Calculations on BaCdSe2 in R-3m (at 6 GPa) with DFT-PBE yield a lattice constant a of 4.303 Å, a lattice constant c of 20.02 Å, a density of 6.329 g/cm³ and a mean distance to the nearest neighbour of 2.928 Å. Calculations on rhombohedral ZnSiN2 in R3m, No. 160 (at 9 gigapascals) with PBE+D3(BJ) yield a lattice constant a of 3.012 Å, a lattice constant c of 15.35 Å, a density of 5.018 g/cm³, a mean distance to the nearest neighbour of 1.760 Å, a shortest distance from Si to its first shell of neighbours of 1.637 Å and a longest distance from Si to its first shell of neighbours of 1.637 Å. With DFT-PBE, we obtain for cubic V3Zn3B in Fd-3m, No. 227 a lattice constant a of 11.33 Å. With DFT-PBEsol, we obtain for a 2D slab of PbSn3O4 a lattice constant a of 4.066 Å, a lattice constant b of 7.162 Å, a mean distance to the nearest neighbour of 2.199 Å, a height between the outermost atoms of 2.414 Å, a shortest distance from Sn to its first shell of neighbours of 2.153 Å and a longest distance from Sn to its first shell of neighbours of 2.274 Å. Calculations on tetragonal TiNb2CN2 in I4mm, No. 107 with DFT-PBE yield a lattice constant a of 3.111 Å, a lattice constant c of 13.16 Å, a density of 7.136 g/cm³ and a mean distance to the nearest neighbour of 2.154 Å. Calculations on CoZnAsBr in R3m (+1.2% biaxial strain in the (0001) plane) with DFT-PBEsol yield a lattice constant a of 3.540 Å, a lattice constant c of 21.94 Å, a density of 5.841 g/cm³, a mean distance to the nearest neighbour of 2.317 Å, a shortest distance from Br to its first shell of neighbours of 2.378 Å and a longest distance from Br to its first shell of neighbours of 2.598 Å. With DFT-PBEsol, we obtain for Al2CO in P-6m2 a lattice constant a of 3.454 Å, a lattice constant c of 4.066 Å, a density of 3.241 g/cm³, a mean distance to the nearest neighbour of 1.994 Å, a shortest distance from Al to its first shell of neighbours of 1.994 Å and a longest distance from Al to its first shell of neighbours of 2.033 Å. As measured, Al2CO (wurtzite, P63mc) has a density of 3.09 g/cm³ (X-ray density). Calculations on cubic Y3TlZnP4 in P-43m, No. 215 ([111] axis strained uniaxially by +0.8%) with DFT-PBE yield a lattice constant a of 6.482 Å, a density of 4.027 g/cm³, a mean distance to the nearest neighbour of 2.638 Å, a shortest distance from Zn to its first shell of neighbours of 2.495 Å, a longest distance from Zn to its first shell of neighbours of 2.497 Å and a mean transverse strain of -0.335 %. Calculations on beta-GaAlO3 in C2/m, No. 12 (+1.2% biaxial strain parallel to (010)) with DFT-PBE yield a lattice constant a of 12.42 Å, a lattice constant b of 3.005 Å, a lattice constant c of 5.830 Å, a density of 4.541 g/cm³, a mean distance to the nearest neighbour of 1.828 Å and a shortest distance from Al to its first shell of neighbours of 1.780 Å. Calculations on monoclinic In2Ga3AlP6 in Cm, No. 8 ([010] axis strained uniaxially by +1.5%) with DFT-PBEsol yield a lattice constant a of 14.63 Å, a lattice constant b of 3.993 Å, a lattice constant c of 9.389 Å, a density of 4.103 g/cm³, a mean distance to the nearest neighbour of 2.389 Å and a shortest distance from In to its first shell of neighbours of 2.515 Å. Calculations on trigonal In2Al5BN8 in P3m1, No. 156 with DFT-PBE yield a lattice constant a of 3.178 Å, a lattice constant c of 20.75 Å, a density of 4.458 g/cm³, a mean distance to the nearest neighbour of 1.863 Å, a shortest distance from N to its first shell of neighbours of 1.494 Å and a longest distance from N to its first shell of neighbours of 2.080 Å. Calculations on tetragonal Cd4HgS5 in I-4m2, No. 119 with DFT-PBE yield a lattice constant a of 4.208 Å, a lattice constant c of 29.68 Å, a density of 5.122 g/cm³ and a mean distance to the nearest neighbour of 2.572 Å. Experimentally, Cd4HgS5 (phase not stated) has a density of 5.492 g/cm³ (orthorhombic, calculated from X-ray cell). Calculations on monoclinic Sc4GaAl3N8 in Pm, No. 6 ([100] axis strained uniaxially by -1%) with DFT-PBEsol yield a lattice constant a of 6.006 Å, a lattice constant b of 3.053 Å, a lattice constant c of 9.167 Å, a density of 4.620 g/cm³, a mean distance to the nearest neighbour of 2.078 Å and a shortest distance from Al to its first shell of neighbours of 1.989 Å. With DFT-PBEsol, we obtain for ZrMnAu in C2/m (-1% biaxial strain in the (010) plane) a lattice constant a of 10.81 Å, a lattice constant b of 3.081 Å, a lattice constant c of 6.561 Å, a density of 11.11 g/cm³, a mean distance to the nearest neighbour of 2.703 Å and a shortest distance from Au to its first shell of neighbours of 2.686 Å. Calculations on hexagonal Co2Cu2InGa in P-6m2, No. 187 with DFT-PBE yield a lattice constant a of 4.260 Å, a lattice constant c of 5.189 Å, a density of 8.746 g/cm³ and a mean distance to the nearest neighbour of 2.457 Å. With PBE+D3(BJ), we obtain for In4TeSeS2 in P3m1 a lattice constant a of 4.033 Å, a lattice constant c of 33.21 Å, a density of 5.181 g/cm³, a mean distance to the nearest neighbour of 2.649 Å, a shortest distance from In to its first shell of neighbours of 2.567 Å and a longest distance from In to its first shell of neighbours of 2.807 Å. With DFT-PBE, we obtain for Pr2Fe2Co3Cu2 in R-3m a lattice constant a of 5.101 Å and a lattice constant c of 37.58 Å. With DFT-PBE, we obtain for D022 TaAl3 ([001] axis strained uniaxially by -1%) a lattice constant a of 3.868 Å, a lattice constant c of 8.488 Å, a density of 6.849 g/cm³, a mean distance to the nearest neighbour of 2.735 Å, a shortest distance from Al to its first shell of neighbours of 2.735 Å and a longest distance from Al to its first shell of neighbours of 2.871 Å. When unstrained TaAl3 (I4/mmm) is measured, a = 3.841, c = 8.54 Å and the density is 7.02 g/cm³ (298 K). Calculations on orthorhombic Li2Ag2Sn2Sb3As in Fmm2, No. 42 (-2.4% biaxial strain parallel to (100)) with DFT-PBE yield a lattice constant a of 9.475 Å, a lattice constant b of 9.193 Å, a lattice constant c of 12.18 Å, a density of 5.679 g/cm³, a mean distance to the nearest neighbour of 2.705 Å and a shortest distance from Li to its first shell of neighbours of 2.764 Å. With DFT-PBE, we obtain for tetragonal KNi2PBr in I4mm, No. 107 a lattice constant a of 3.681 Å, a lattice constant c of 15.11 Å, a density of 4.336 g/cm³, a mean distance to the nearest neighbour of 2.550 Å, a shortest distance from Ni to its first shell of neighbours of 2.189 Å and a longest distance from Ni to its first shell of neighbours of 2.189 Å. Calculations on cubic BaTiO3 with DFT-PBEsol yield a lattice constant a of 3.984 Å, a density of 6.122 g/cm³ and a mean distance to the nearest neighbour of 2.157 Å. Experimentally, it has a = 4.006 Å (diffraction) and a density of 6 g/cm³ (cubic perovskite). Calculations on SnGe in I212121 (-0.8% biaxial strain in the (001) plane) with DFT-PBEsol yield a lattice constant a of 6.057 Å, a lattice constant b of 6.061 Å, a lattice constant c of 12.30 Å, a density of 5.629 g/cm³, a mean distance to the nearest neighbour of 2.570 Å and a shortest distance from Sn to its first shell of neighbours of 2.622 Å. Calculations on trigonal Ag6TiCr2F18 in P-3m1, No. 164 with PBE+U yield a lattice constant a of 9.912 Å and a lattice constant c of 4.760 Å. Calculations on tetragonal PbTiO2S in P4mm, No. 99 (at 10 gigapascals) with DFT-PBE yield a lattice constant a of 3.830 Å, a lattice constant c of 5.215 Å, a density of 6.926 g/cm³, a mean distance to the nearest neighbour of 2.129 Å, a shortest distance from Pb to its first shell of neighbours of 2.557 Å and a longest distance from Pb to its first shell of neighbours of 2.557 Å.